Simulation summary

r2SCAN meta-GGA predicts that Hf<sub>2</sub>TiCS<sub>2</sub> (R3m, #160) has an energy of formation of -1.49 eV/atom.
DFT (PBEsol) predicts that Rb<sub>4</sub>Tl<sub>5</sub>Bi<sub>3</sub>F<sub>18</sub> (P3, #143) has an energy of formation of -2.27 eV/atom.
r²SCAN+D4 gives ScHI2 (R3m) an energy of formation of -1.14 eV/atom.
r²SCAN+rVV10 predicts that SiO<sub>2</sub> (I4/m, #87) has an energy of formation of -3.02 eV/atom. In the lab, SiO2 (chalcedony, P3121) shows a formation enthalpy of -909.11 kJ/mol (298.15 K).
r²SCAN+rVV10 gives Rb<sub>2</sub>PtSe<sub>2</sub> (Immm, #71) an energy of formation of -1.06 eV/atom.
r²SCAN+rVV10 gives KIO3 (Cc) an energy of formation of -1.05 eV/atom. In the lab, KIO3 (P1) shows a formation enthalpy of -508.4 kJ/mol, or -1.054 eV/atom (298 K).
r²SCAN+rVV10 predicts that Mg<sub>2</sub>Pt (Fm-3m, #225) has an energy of formation of -0.60 eV/atom. In experiments on Mg2Pt (I4/mcm), the formation enthalpy is -195.6 kJ/mol (powder, 298 K, solution calorimetry in tin).
r2SCAN meta-GGA gives Tl<sub>2</sub>In<sub>2</sub>Te<sub>3</sub> (R-3m, #166) an energy of formation of -0.40 eV/atom.
r²SCAN+rVV10 gives M'-LuTaO<sub>4</sub> (P2/c, #13) an energy of formation of -3.58 eV/atom.
r²SCAN+rVV10 gives Cs<sub>2</sub>PbGeBr<sub>6</sub> (P4mm, #99) an energy of formation of -1.34 eV/atom.
r2SCAN meta-GGA predicts that NaCuTe (Pnma, #62) has an energy of formation of -0.57 eV/atom.
r²SCAN+rVV10 gives CsRbCu<sub>2</sub>Se<sub>2</sub> (Amm2, #38) an energy of formation of -0.81 eV/atom.
r²SCAN+rVV10 predicts that Li<sub>4</sub>MoO<sub>5</sub> (P-1, #2) has an energy of formation of -2.32 eV/atom.
r²SCAN+rVV10 gives NaCaTaSe<sub>2</sub>S<sub>2</sub> (Pnma, #62) an energy of formation of -1.44 eV/atom.
r²SCAN+rVV10 predicts that ZnTe (P6<sub>4</sub>22, #181) has an energy of formation of -0.39 eV/atom. In the lab, ZnTe (F-43m) shows a formation enthalpy of -120 kJ/mol (298 K, thermochemical tables).
r2SCAN meta-GGA gives CaRh6Si3B (P-6m2) an energy of formation of -0.75 eV/atom.
HSE06 hybrid DFT gives LiScAs<sub>2</sub>O<sub>7</sub> (C2, #5) an energy of formation of -2.04 eV/atom.
r2SCAN meta-GGA predicts that Li<sub>6</sub>Zr<sub>4</sub>S<sub>11</sub> (C2/m, #12) has an energy of formation of -1.72 eV/atom.
r²SCAN+rVV10 predicts that LiTlCl<sub>4</sub> (I-4, #82) has an energy of formation of -1.28 eV/atom.
r2SCAN meta-GGA predicts that YMg2ZnN3 (P63/mmc) has an energy of formation of -1.03 eV/atom.
vdW-DF3-opt2 gives K<sub>2</sub>Ag<sub>2</sub>Cl (P4/mmm, #123) an energy of formation of -0.78 eV/atom.
DFT (PBE) predicts that MgOsGa<sub>2</sub> (P4<sub>2</sub>/mnm, #136) has an energy of formation of -0.15 eV/atom.
rev-vdW-DF2 predicts that ZrBr (R-3m, #166) has an energy of formation of -1.04 eV/atom.
r²SCAN+rVV10 predicts that PtTe2 (P-3m1) has an energy of formation of -0.43 eV/atom. Experimentally, it has a formation enthalpy of -0.28 eV/atom (powder, 298.15 K, calorimetry).